Simulation summary

Ca3GaO (Pm-3m), -1.6% (001) biaxial strain
functional: TM
remark: doubtful: the k-mesh, or the interpolation on it, may be too coarse
volume: 21 Å³/atom

MgCrO4 (Cmcm)
functional: PBEsol
volume: 12 Å³/atom
experiment: volume = 11.78 Å³/atom (diffraction)

V2Os (P-3m1)
functional: HSE06
volume: 13 Å³/atom

ordered CuGe2Sb2.5As0.5 (Cm)
functional: r2SCAN
volume: 27 Å³/atom

HfSnPtS6 (P3m1)
functional: r²SCAN+D3(BJ)
volume: 21 Å³/atom

Cd2Fe3Si (R-3m), +0.8% (0001) biaxial strain
functional: mBEEF
volume: 15 Å³/atom

ordered Mg0.2Zn0.8S0.6Te0.4 (R3m)
functional: HSEsol
volume: 23 Å³/atom

ZnAlPSe (R3m)
functional: PBEsol
volume: 21 Å³/atom

BaZn2Al (R-3m)
functional: vdW-DF3-opt2
volume: 25 Å³/atom

Ru2AlP (P4/mmm)
functional: rev-vdW-DF2
volume: 13 Å³/atom

Ca4Zn (I4/mmm)
functional: AM05
volume: 33 Å³/atom

Mn2GaGe (Fm-3m)
functional: PBEsol
volume: 12 Å³/atom

ordered ScIn0.5Al1.5As3 (Pm)
functional: PBEsol
volume: 20 Å³/atom

Pb3SnSe4 (R-3m), -2% (0001) biaxial strain
functional: CHGNet 0.3.0 (machine-learned potential)
volume: 29 Å³/atom

In4PAsN2 (P-42m)
functional: PET-OMAD-S (machine-learned potential)
volume: 21 Å³/atom

InBiO2 (P63/mmc)
functional: optB88-vdW
volume: 17 Å³/atom

ordered SnSe0.25Te0.75 (R-3m)
functional: PBEsol
volume: 30 Å³/atom

HfWRuC (P-6m2)
functional: SCAN
volume: 14 Å³/atom

TiCuPtAl (F-43m)
functional: PBEsol
volume: 14 Å³/atom

chalcopyrite CuTlSe2
functional: PET-OMat-S (machine-learned potential)
volume: 27 Å³/atom
experiment: volume = 24.81 Å³/atom (diffraction)

YTiInGa (F-43m)
functional: r²SCAN+D3(BJ)
remark: not the ground state
volume: 21 Å³/atom

AIS (AgInS2) (Pmn21)
functional: rev-vdW-DF2
volume: 25 Å³/atom
experiment: AgInS2 (R-3m): volume = 19.76 Å³/atom (diffraction)

Al2B2NAs3 (Cm)
functional: r2SCAN
volume: 16 Å³/atom

Cu3AsSe2S2 (Cmm2)
functional: PBEsol
volume: 19 Å³/atom